Simulation summary

wurtzite gallium nitride (P6_3mc), +1% uniaxial strain along [1-100] | GGA-PBEsol (remark: without LO-TO splitting) | ω_max(Γ) 674 cm-1; vs expt.: unstrained GaN (P63mc): highest zone-centre phonon = 692 cm⁻¹ (300 K, inelastic x-ray scattering)
MgNiF4 (Cmmm) | PET-OMat-S (machine-learned potential) | polycrystalline shear modulus in the Voigt-Reuss-Hill approximation 41.11 GPa | isotropic Young's modulus in the Voigt–Reuss–Hill (VRH) scheme 108.4 GPa | polycrystalline Poisson's ratio ν (Hill average) 0.318 | polycrystalline longitudinal sound velocity 6.333 km/s | vt (polycrystal) 3.269 km/s | Debye temperature (elastic) 483.6 K
AlB2-type titanium diboride | r²SCAN | DOS within ~0.2 eV of EF 0.125 states/eV per atom | polycrystalline shear modulus in the Voigt-Reuss-Hill approximation 267.1 GPa | isotropic Young's modulus in the Voigt–Reuss–Hill (VRH) scheme 597.8 GPa | C11 680.7 GPa | C12 70.14 GPa | C13 102.3 GPa; vs expt.: shear modulus = 263 GPa (isotropic average), Young's modulus = 529 GPa (ceramic), C11 = 690 GPa (single crystal), C12 = 49 GPa (by resonant ultrasound spectroscopy, on a single crystal), C13 = 95.25 GPa (single crystal, 300 K)
ordered TlCl0.5Br0.5 (P4mm) | AM05 (remark: doubtful) | harmonic average of the effective mass of holes over crystal directions 0.452 m₀